DFT results

## VO3 (threefold site) adjacent to Y in HfO2 with Δμ(O) = −3 eV
Our DFT code (r²SCAN, Freysoldt) results
thermal trap depth of the first electron: 1.70 eV
first-electron relaxation energy: 1.02 eV
U value of the defect: 0.864 eV
EB: 0.759 eV

## hexagonal LiLaBi (P6_3/mmc, No. 194)
r²SCAN+rVV10 results
formation energy per atom: -0.90 eV/atom

## Al2O3: α-Al2O3 with 1 C and 1 H added, and 1 Al and 2 O removed, in charge state +2, structure 895871
Our DFT code (PBEsol) results
energy relative to the starting structure: 0.03 eV

## tetragonal Rh3P2 (P-4m2, No. 115), (110) face
r2SCAN results
γ_surf: 1.55 J m⁻²

## trigonal Sn(TeO3)2 (P-3, No. 147), neutral oxygen vacancy (VO)
r2SCAN results
net magnetic moment of the vacancy supercell relative to the pristine supercell: 0.00 μ_B

## Si: silicon with 3 As added and 4 Si removed, in charge state +1, structure d410b8
r2SCAN results
energy relative to the starting structure: -0.94 eV

## cubic ZrW (Pm-3m, No. 221)
PBE results
formation energy per atom: 0.25 eV/atom

## monoclinic SbPO4 (P2_1/m, No. 11), silicon-for-phosphorus substitution (SiP)
r²SCAN+rVV10, against HSE06's band edges results
donor ionisation energy (EC − ED): 5.46 eV
dopant acceptor level above the valence band maximum: 1.16 eV
distance of the deepest charge transition level from the closer band edge: 1.16 eV

## BiSn7F32 (P4/mmm)
optB86b-vdW results
ρ_calc: 5.00 g/cm³
formation energy with respect to competing phases: 28 meV atom⁻¹
electronic DOS g(EF): 0.26 per eV per atom

## 1.6-micrometre layer of AlGaAsP containing 1 × 10¹⁵ dopant atoms per cubic centimetre
PBEsol results
ΔE vs. binaries: 24.0 meV atom⁻¹

## monoclinic Na4Lu3ScO8 (C2, No. 5)
HSE06 results
computed E_gap: 5.90 eV

## half-Heusler ZrPdGe (F-43m)
r2SCAN results
ρ_calc: 7.78 g/cm³
formation energy with respect to competing phases: 98 meV atom⁻¹
E_coh: 5.41 eV/atom

## trigonal CuSe (P-3m1, No. 164)
r2SCAN results
ρ_calc: 6.01 g/cm³
E_coh: 3.41 eV/atom
electronic DOS g(EF): 0.53 per eV per atom
experimental value: CuSe (P63/mmc): cohesive energy 603 kJ/mol (heats of formation); CuSe (klockmannite, P63/mmc): density 6.122 g/cm³ (298 K, X-ray density)

## CdTe, doped with 10^17.4 cm⁻³ P, grown at 420 °C with anion share 0.2
VASP (PBEsol with hybrid band edges) results
log10 hole carrier concentration (cm-3): 16.71
acceptor ionization energy: 0.0498 eV
thermodynamic supersaturation: 0.215 eV

## orthorhombic BaAc2Pd2Pt (Cmcm, No. 63), (010) face
r²SCAN+rVV10 results
E_vac − EF: 1.97 eV

## cubic GaAs, (110) face
band alignment in G0W0 (on r²SCAN's bands) results
G0W0 ionization potential: 5.74 eV
electron affinity χ of the lowest-energy surface from G_0W_0: 4.17 eV
experimental value: ionisation energy 5.56 eV ((110) face), electron affinity 4.07 eV (single crystal, (110) face, photoelectric threshold minus gap)